C11, by material and method

LaB6 (Pm-3m). Calculations give 496 GPa with PBE0, 472.4 GPa with GGA-PBE and 493 GPa with r²SCAN. In the lab it is 474 GPa (single crystal, 200 K, ultrasonic), 453 GPa and 453.3 GPa (single crystal, 300 K, sound velocity).

antifluorite Mg2Sn. Calculations give 87.3 GPa with PBE0, 86.5 GPa with HSE and 82.8 GPa with DFT-LDA. Experiment gives 82.4 GPa (sound velocities).

hcp Sc (P63/mmc). Calculations give 100.2 GPa with GGA-PBE, 115 GPa with HSE and 107 GPa with GGA-PBEsol. Measurements give 99.3 GPa (hcp, single crystal, 298 K).

cubic Na2S. Calculations give 55.42 GPa with GGA-PBEsol, 57.3 GPa with HSE and 58 GPa with r²SCAN. Experiment gives 81.4 GPa (antifluorite).

rock-salt EuTe (Fm-3m). Calculations give 85.7 GPa with PBE0, 125 GPa with DFT-LDA and 109 GPa with GGA-PBEsol. Experiment gives 93.6 GPa (single crystal, 77.6 K, ultrasonic velocities).

ZrW2O8 (P213). Calculations give 140 GPa with GGA-PBE, 157 GPa with HSE and 150 GPa with GGA-PBEsol. In the lab it is 161.8 GPa (0 K, resonant ultrasound), 127.6 GPa (alpha, cubic, single crystal, 300 K, pulse-echo ultrasound) and 128.4 GPa (alpha, cubic, 300 K, resonant ultrasound).

URu2Si2 (I4/mmm). Calculations give 277 GPa with r²SCAN. Measurements give 255 GPa (ThCr2Si2-type body-centered tetragonal, ultrasonic sound velocity).

TiFe (Pm-3m). Calculations give 372 GPa with revPBE, 426 GPa with r²SCAN and 439.2 GPa with DFT-LDA. Measurements give 310 GPa (B2 (CsCl type), ultrasonic resonance and velocity).